Simulation summary

optB86b-vdW gives Na2LiSbS4 (P-42m, #111) an effective mass of electrons of 0.75 m₀.
PBEsol predicts that Ca4NSbTe (Cmcm) (remark: doubtful) has an average electronic part of the relative permittivity of 8.630, a direction-averaged lattice contribution to the thermal conductivity at 300 K of 3.623 W/m-K, an orientation-averaged phonon thermal conductivity at 300 K for isotopically pure material of 3.660 W/m-K and a mean long-wavelength refractive index of 2.938.
PBEsol predicts that Be2Mg2Se3Te (R3m, #160) has a K_0 of 53 GPa.
PBEsol predicts that Co2C (Pnnm, #58) has a room-temperature resistivity of 11 micro-ohm cm.
N12 predicts that C (Fd-3m) (+3.38% shear strain between [001] and [110]) has a static k value of 6. In the lab, unstrained C (diamond, Fd-3m) shows a static permittivity of 5.66 (single crystal, at 1 kHz).
PBEsol predicts that InAl2PAs2 (I-4m2, #119) (at 3 GPa) has a computed min. direct gap of 1.269 eV.
HSE06 gives CoNi2Ag (R-3m, #166) (remark: doubtful: the cells may be in different spin or electronic states, so their differences needn't come from the stated change) a DOS near E_F (about ±0.2 eV) of 0.316 states/eV per atom, a spin polarization around the Fermi energy of -25.86 % and a maximum site-projected spin moment of 2.023 μB.
r2SCAN predicts that In3Al3As2Sb4 (P3m1, #156) has a softest optical mode frequency at q = 0 (negative if unstable) of 27.22 cm^-1.
PBEsol predicts that Ti3ZnAl3Si2 (P-62m, #189) has a DOS near E_F (about ±0.2 eV) of 0.629 states/eV per atom, a G_VRH of 67.14 GPa, an isotropic Young's modulus in the Voigt–Reuss–Hill (VRH) scheme of 171.7 GPa, an elastic tensor component C11 of 217.4 GPa, an elastic tensor component C12 of 92.36 GPa and an elastic tensor component C13 of 97.86 GPa.
r2SCAN predicts that Zr2Zn2AlIn3 (Fmmm) has a DOS near E_F (about ±0.4 eV) of 0.253 states/eV per atom, a maximum zone-centre vibrational frequency of the computational cell of 283.2 cm^-1 and a ΔH_mix relative to ZrZnAl2 (P4/mmm) and ZrZnIn2 (P4/mmm) of 23.37 meV per atom.
rVV10 gives ScSb3Se2Te4 (R3m) an average volume per atom of 31 A^3/atom.
MACE-MPA-0 (machine-learned potential) gives TaNbWMo (I4/mmm, #139) (-0.5% biaxial strain in the (001) plane) an elastic strain energy of 1.355 meV per atom and a mean in-plane stress σ_∥ (positive = tensile) of -2.594 GPa.
LDA+SOC gives TiAg (Pmma) (+1.2% biaxial strain in the (010) plane) a net magnetic moment μ of 0.2 μB per atom.
AM05 predicts that 2H-AlP has a computed min. direct gap of 2.332 eV. As measured, AlP (zincblende, F-43m) has a smallest direct gap of 3.62 eV (298 K).
PBEsol predicts that cubic HfO2 has an average volume per atom of 11 A^3/atom. In experiments on it, the volume is 11.15 Å³/atom (diffraction).
LDA gives rock-salt ZnO (Fm-3m, #225) (-0.5% uniaxial strain along [001]) an elastic strain energy of 0.117 meV per atom and a stress along the uniaxial loading direction (positive for tension) of -0.803 GPa.